{"compound": "A15 V3As", "space_group": "Pm-3n", "system": "+1.5% biaxial strain in the (110) plane", "method": "LDA", "remark": "without LO-TO splitting", "top optical phonon [cm⁻¹]": 304}
{"compound": "ZnTiO3 (zinc metatitanate)", "space_group": "Pna2_1", "method": "PET-OMat-S+D3(BJ) (machine-learned potential)", "remark": "without LO-TO splitting", "top optical phonon [cm⁻¹]": 758}
{"compound": "rock-salt indium nitride", "space_group": "Fm-3m", "experiment": "InN (F-43m): highest zone-centre phonon = 457 cm⁻¹ (film, Raman scattering)", "method": "optB88-vdW", "remark": "without LO-TO splitting", "top optical phonon [cm⁻¹]": 236}
{"compound": "tetragonal zirconia", "system": "biaxial ε_∥ = +1.2%, (001) plane", "experiment": "unstrained ZrO2 (tetragonal, P42/nmc): highest zone-centre phonon = 648 cm⁻¹ (powder, Raman spectroscopy)", "method": "PET-OMAD-S (machine-learned potential)", "remark": "without LO-TO splitting", "top optical phonon [cm⁻¹]": 624}
{"compound": "TaNiSi", "space_group": "F-43m", "method": "WC", "remark": "without LO-TO splitting", "top optical phonon [cm⁻¹]": 307}
{"compound": "W2SiC", "space_group": "P4/mmm", "method": "PET-OMAD-S (machine-learned potential)", "remark": "without LO-TO splitting", "top optical phonon [cm⁻¹]": 494}
{"compound": "PbSn2SSe2", "space_group": "P-3m1", "method": "PBEsol", "remark": "without LO-TO splitting", "top optical phonon [cm⁻¹]": 197}
{"compound": "MoB2 (molybdenum diboride)", "space_group": "P6_3/mmc", "method": "PET-OMAD-S (machine-learned potential)", "remark": "without LO-TO splitting", "top optical phonon [cm⁻¹]": 915}